Computed values

crystal, space group, system, functional, remark, result, experiment
21R-SiC, R3m, -, PBEsol, -, enthalpy of formation -0.27 eV atom⁻¹, SiC (phase not stated): formation enthalpy = -65.3 kJ/mol (298 K)
Ti3Ta3C4Si2, P3m1, -, PBEsol, -, a-axis lattice constant 3.093 Å; length of lattice vector c 17.68 Å; mass per unit volume 8.960 g/cm³; mean nearest-neighbour distance 2.229 Å; distance from tantalum to the closest atom in its first coordination shell 2.155 Å; distance from Ta to its farthest first-shell neighbor 2.217 Å, -
ScBi2FeO6, R3, -0.5% biaxial strain in the (0001) plane, PBEsol, -, highest spin magnetic moment among all atomic sites 3.938 μ_B; E_strain 0.705 meV/atom; mean in-plane stress σ∥ (positive = tensile) -1.492 GPa, -
HfZrO4, P-4m2, -, SevenNet-0+D3(BJ) (machine-learned potential), -, cell volume per atom 11.2 Å³ per atom, -
CoFe, C2/m, -, WC, -, magnetic moment per atom 2.16 μB/atom, "CoFe (CuZn type, Pm-3m): saturation moment per atom = 2.35 μB (0 K, ordered state)"
CoZnAl, F-43m, -, PBEsol, -, density of states within about 0.2 eV of the Fermi energy 0.544 states/eV per atom; average band velocity magnitude at EF 5.614 10⁵ m/s; VRH shear modulus G 33.98 GPa; modulus of elasticity (Hill average) 93.19 GPa; C11 174.0 GPa; C12 93.93 GPa, -
ordered Ga0.75Al0.25P, P3m1, +2% uniaxial strain along [0001], GW (G0W0@PBEsol), -, theoretical smallest direct gap 2.422 eV, -
W2SSe3, Pmn21, -1.5% biaxial strain in the (001) plane, LDA, doubtful, electron effective mass 0.41 m₀, -
CoV2RuO6, R3, "+2% biaxial strain in the (0001) plane, other dimensions held", rSCAN, doubtful, magnetic moment per atom 0.50 μB/atom, -
Ta5V5N12, P321, -, HSE06, -, theoretical VBM–CBM gap 0.00 eV, -
PdNi3Ge2Si2, Pm, +1% uniaxial strain along [001], PBEsol, -, a-axis lattice constant 5.304 Å; cell length b 3.411 Å; length of lattice vector c 5.848 Å; mass per unit volume 7.597 g/cm³; mean nearest-neighbour distance 2.325 Å; distance from silicon to the closest atom in its first coordination shell 2.296 Å, -
Ge2S3Se, P3m1, -, PBE+D3(BJ), doubtful: the cell is unstable against strain in DFT, incompressibility 41 GPa, -
PbHgSe2, R3m, -, revPBE+D3(BJ), doubtful: it includes the strain energy of another functional's geometry, enthalpy of formation -0.12 eV atom⁻¹, -
Y6ScInN8, C2/m, -, PET-OMat-S (machine-learned potential), -, cell volume per atom 14.1 Å³ per atom, -
CdSiN2, R3m, -, PBE, -, mass per unit volume 5.586 g/cm³; mean nearest-neighbour distance 1.845 Å; a-axis lattice constant 3.167 Å; length of lattice vector c 17.30 Å; avg. NN distance at the Cd site (4 neighbors) 2.208 Å, -
Ta2O5, Pbam, -2% biaxial strain in the (001) plane, PBEsol, -, theoretical smallest direct gap 2.960 eV, "unstrained Ta2O5 (Amm2): band gap = 4.0 eV (powder, diffuse reflectance)"